Calculated properties

Calculations on the (010) surface of AlAs3GaIn (space group Imm2) (10.4 Å film) with DFT-LDA yield an electron affinity of 4.31 eV.

Calculations on the (110) surface of β-yttrium disilicate (space group C2/m) (16.1 Å film) with WC yield an electron affinity of 2.05 eV.

Calculations on a 2D sheet of boron nitride (space group Fmm2) (4 layers) with DFT (r2SCAN) yield an electron affinity of 1.68 eV. As measured, BN (cubic, F-43m) has an electron affinity of -0.3 eV.

With r²SCAN+D3(BJ), we obtain for a 2D sheet of Hf2S8TiZr (space group P2/m) (2 layers) an electron affinity of 5.63 eV.

With DFT (PBE), we obtain for the (110) surface of GeO4Sn (space group I41md) (4.6 Å film) an electron affinity of 6.21 eV.

Calculations on a sheet of InS with hybrid DFT (HSE06) yield an electron affinity of 4.29 eV.

With WC, we obtain for the (010) surface of CdMgTe4Zn2 (space group Cm) (4.5 Å film) an electron affinity of 3.07 eV.

Calculations on the (010) surface of CLi (space group Immm) (21.7 Å film) with PBEsol+D3 yield an electron affinity of 3.57 eV.

With PBE0@PBE, we obtain for the (100) surface of CdTe2Zn (space group Pmn21) (4.5 Å film) an electron affinity of 2.60 eV.

Calculations on a (0001) film of Ge3N4 (about 8 Å thick, with P for the outermost N) with DFT (r2SCAN) yield an electron affinity of 4.73 eV.

With DFT (PBE), we obtain for the (010) surface of Si3Sn (space group Fmm2) (9.6 Å film, hydrogen-capped) an electron affinity of 3.77 eV.

With PBE0@PBE, we obtain for the (110) surface of zincblende zinc sulfide (space group F-43m) (5.7 Å film) an electron affinity of 3.05 eV. Experimentally, it has an electron affinity of 3.8 eV ((110) face, photoemission ionisation energy minus band gap).

With DFT-LDA, we obtain for a sheet of CrBr3 (space group R-3) (2 layers) an electron affinity of 5.03 eV.

Calculations on the (11-20) surface of Ga2PSb (space group P3m1) (6.2 Å film) with PBE+D3 yield an electron affinity of 4.60 eV.

With WC, we obtain for a 2D sheet of CdMg3O8Sn4 (remark: doubtful) an electron affinity of 3.00 eV.

Calculations on the (10-10) surface of wurtzite magnesium telluride (4.0 Å film) with DFT (PBE) yield an electron affinity of 2.97 eV.